Computed values

| Crystal | Symmetry | System | Method | Remark | Result | lab value |
|---|---|---|---|---|---|---|
| ordered W$_{0.25}$Mo$_{0.75}$S$_{2}$ | P$\bar{6}$m2 | bromine substitutional on sulfur (Br$_{\mathrm{S}}$) (site 4 of 4), 1-in-24 replacement | DFT-r2SCAN | doubtful: the moment doesn't fit the electron count, so bands are partly filled on this k-mesh | computed largest E$_{g}$ near the Fermi energy 0.565 eV; computed electronic gap between occupied and empty levels 0.000 eV | - |
| SnMoS$_{4}$ | C2/m | - | PBE+D3(BJ) | - | formation energy -0.44 eV atom⁻¹ | - |
| TiSi3C4 | P-4m2 | Sc substituting for Ti, 1 in 4 | DFT-PBE | doubtful: it includes the strain energy of another functional's geometry | substitution energy E$_{sub}$ 1.21 eV | - |
| wurtzite ZnO | P63mc | (11-20) surface, 6.6 Å film | DFT-PBE | - | electron affinity χ 4.69 eV | electron affinity 4.38 eV ((11-20) face) |
| galena (lead sulfide) | Fm$\bar{3}$m | neutral copper interstitial (Cu$_{\mathrm{i}}$), 32-atom host supercell, Pb-rich regime | SevenNet-l3i5 (machine-learned potential) | - | formation energy E$_{f}$ 0.82 eV | - |
| YSc$_{2}$N$_{3}$ | P$\bar{3}$m1 | neutral yttrium-on-scandium antisite defect (Y$_{\mathrm{Sc}}$), 24-atom supercell | DFT-PBE | - | average DOS within approximately ±0.4 eV of the Fermi level 0.039 states/eV per atom | - |
| niobium carbide | F$\bar{4}$3m | (110) surface, 8.5 Å thick film | DFT-PBEsol | - | average DOS within approximately ±0.2 eV of the Fermi level 0.426 states/eV per atom | - |
| Hf$_{2}$TiN$_{3}$ | P$\bar{3}$m1 | neutral nitrogen vacancy (V$_{\mathrm{N}}$) (site 1 of 4), 48-atom supercell | DFT-PBE | - | average DOS within approximately ±0.4 eV of the Fermi level 0.350 states/eV per atom | - |
| In2GaAlSb4 | P3m1 | - | DFT-PBEsol | doubtful | c$_{44}$ 18.65 GPa; Voigt-Reuss-Hill Poisson ratio ν$_{VRH}$ 0.320; Vickers hardness H$_{V}$ from an empirical formula 2.909 GPa; speed of sound (longitudinal, polycrystalline) 3.695 km/s; polycrystalline transverse sound velocity 1.902 km/s; θ$_{D}$ from the mean sound velocity 200.4 K | - |
| α-beryllium bromide | - | neutral beryllium vacancy (V$_{\mathrm{Be}}$), 30-atom supercell | r2SCAN+D3(BJ) | - | total magnetic moment per cell 2 μB; maximum spin magnetic moment on a single atom 0.427 μB | - |
| α-cristobalite silica | P4$_{3}$2$_{1}$2 | (100) surface, 7.5 Å thick film | BKS (force field) | - | γ$_{surf}$ 1.82 J/m² | SiO2 (amorphous): mean surface energy 0.259 J/m² (296 K, surface enthalpy, dried precipitated silica gel, heat of solution calorimetry) |
| ordered In₀.₅Ga₀.₅AlO₃ | #146 | neutral antisite In on the Al sublattice (site 1 of 2), 40-atom supercell | HSE06@PBE | - | computed largest E$_{g}$ near the Fermi energy 4.438 eV; computed electronic gap between occupied and empty levels 4.438 eV | - |
| hcp copper | P6$_{3}$/mmc | (11$\bar{2}$0) surface, 7.7 Å thick film | SevenNet-l3i5 (machine-learned potential) | - | γ$_{surf}$ 1.61 J/m² | Cu (Fm-3m): mean surface energy 1.7 J/m² (approximate, solid-vapour) |
| PtSn$_{4}$ | Ccce | (001) surface, 12.8 Å thick film | DFT-r2SCAN | - | γ$_{surf}$ 0.63 J/m² | - |
| ordered PtAl$_{0.25}$Ga$_{1.75}$ | P$\bar{4}$3m | - | DFT-PBEsol | doubtful | average DOS within approximately ±0.4 eV of the Fermi level 0.341 states/eV per atom | - |
| Sc$_{2}$AlIn$_{3}$N$_{6}$ | C2/m | (010) surface, 14.3 Å thick film | DFT-PBE | - | VBM depth below vacuum 3.72 eV | - |